Simulation summary

L21 TaCo2Al by OFR2 => V/N 12.8 Å³ per atom
ordered Mg0.5Zn0.5ZrPt2 (space group R3m, rhombohedral), R3m order with 25% unlike pairs by r²SCAN+SOC (remark: doubtful: it includes the strain energy of another functional's geometry) => E_rel (reference: R-3m ordering, 100% unlike pairs) 59.69 meV per atom
TaRu2P2 (space group P-3m1), on the lattice of TaNi2P2 by rSCAN => density of states within about 0.2 eV of the Fermi energy 0.564 states/eV per atom
C6H11NSe5 (space group P1, triclinic) by rVV10 (remark: doubtful) => hole conductivity effective mass (directional harmonic mean) 2.844 mₑ
C4O2Se4 (space group P21/c), +0.75% biaxial strain in the (010) plane by EV93 => computed minimum direct energy gap 2.792 eV
WCo4NiSi9 (space group R3m, rhombohedral), -3.6% uniaxial strain along [1-100] by HISS => computed E_g 0.00 eV
CaHF (space group P4/nmm) by DSH => computed E_g 5.42 eV
Nb3CrN4 (space group R-3m, rhombohedral), on the lattice of Hf3CrN4 by r²SCAN (remark: doubtful) => net spin moment 0.35 μB/atom
Y2Pt2In (space group P4/mbm, tetragonal), +3% biaxial strain in the (001) plane, other dimensions held by HSE12s+SOC (remark: doubtful) => density of states within about 0.2 eV of the Fermi energy 0.439 states/eV per atom
Ta3Re4Si (space group Pmmm), on the lattice of V3Re4Si by HSE => density of states within about 0.2 eV of the Fermi energy 0.306 states/eV per atom
PtPd3Ni2Si3 (space group Amm2, orthorhombic), +0.75% biaxial strain in the (001) plane by GGA-PBEsol => V/N 13.0 Å³ per atom
AgZn2GaO4 (space group I-42m, tetragonal), at 4 GPa by SevenNet-0 (machine-learned potential) => V/N 12.8 Å³ per atom
Cs6BiSbTe6 (space group R3m, rhombohedral) by DFT-LDA => formation energy from the elements -0.78 eV/atom
FeRh2Al3 (space group P4/mmm, tetragonal) by r²SCAN => compression modulus 211 GPa
PtNi3O6 (space group R3) by RPA@r²SCAN (remark: not the ground state) => formation energy from the elements -0.82 eV/atom
BaCuF6 (space group R-3m) by WC => net spin moment 0.13 μB/atom
FeNiAu2 (space group P4mm, tetragonal) by DFT-LDA => orbital part of the moment on the most strongly magnetic element 0.078 Bohr magnetons
Cs2KTiF6 (space group Fm-3m, cubic), -2.25% biaxial strain in the (111) plane, other dimensions held by GGA-PBEsol => net spin moment 0.10 μB/atom
CrN (space group I4/mmm) by GGA-PBEsol => density of states within about 0.4 eV of the Fermi energy 0.798 states/eV per atom, highest spin magnetic moment among all atomic sites 2.069 Bohr magnetons [lab value: CrN (NaCl type): ordered moment 2.4 μB (for Cr, low temperature, neutron diffraction)]
CuSiO3 (space group Pmma, orthorhombic) by PBE0 (remark: not the ground state) => net spin moment 0.20 μB/atom
CsSbN2 (space group Fd-3m, cubic), at 4 GPa by evGW0@r²SCAN => computed minimum direct energy gap 2.369 eV
Zr2HfRh3 (space group Immm) by RPA@r²SCAN => formation energy from the elements -0.86 eV/atom
delafossite ScCuO2 (space group R-3m, rhombohedral), +3% biaxial strain in the (11-20) plane by PET-MAD-S 1.6 (machine-learned potential) => V/N 13.2 Å³ per atom [lab value: unstrained ScCuO2 (R-3m): volume 12.75 Å³/atom (diffraction)]
Sn2Ge11Si (space group R3m) by PET-MAD-S 1.6 (machine-learned potential) => formation energy from the elements 0.06 eV/atom